Calculated properties

compound, symmetry, case, theory, remark, result, measured
AlCaSiY, "Amm2, #38", -, DFT (PBEsol), -, energy of formation -0.53 eV/atom, -
HfRu2Si2 (001), "I4/mmm, #139", -, RPBE, -, adsorption energy of H by RPBE -0.15 eV, -
CdMgO5Zn3, "Pna21, #33", -, HSE06 hybrid DFT, -, calculated band gap 2.55 eV, -
Al3FeMnSi, "Amm2, #38", H_{i}, r2SCAN meta-GGA, -, volume that one added H atom takes up 7.7 Å³, -
FeN4V3 (10-13), "P63/mmc, #194", -, r2SCAN meta-GGA, -, surface energy 2.65 J/m2, -
RbBr3, Pnma, -, HSE06 hybrid DFT, -, calculated least direct gap 3.36 eV; calculated band gap with spin-orbit coupling 3.19 eV, -
MgO2Sr, "P63/mmc, #194", -, HSE06 hybrid DFT, -, net moment 0.00 μB/atom, -
Ac2O7Ti2, "Fd-3m, #227", "ion: O, by: vacancy, directions: 3", "r2SCAN+U (on a learned potential's structures, which DFT didn't relax again where its forces were small, with any size correction from that potential's own relaxations)", here with no correction for the supercell's size, migration barrier for O by vacancies in all three directions 0.21 eV, -
La2O7Sn2, "Fd-3m, #227", -, HSE06 hybrid DFT, -, energy of formation -2.64 eV/atom, formation enthalpy = -3091 kJ/mol (drop solution calorimetry with the oxides' enthalpies)
Ag5Mg3, "Cmmm, #65", -, DFT-LDA, -, shear modulus 21 GPa; Young's modulus 60 GPa, -
O5V2, "P4122, #91", -, HSE06 hybrid DFT, -, calculated least direct gap 2.85 eV; density 2.45 g/cm³; energy above competing phases -39 meV/atom, "O5V2 (Pmmn): smallest direct gap = 2.3 eV (powder, diffuse reflectance), density = 3358 kg/m³"
InNaTa2, "P4/nmm, #129", -, DFT (PBEsol), -, density 9.47 g/cm³; energy above competing phases 145 meV/atom; states at Fermi level 0.64 per eV per atom, -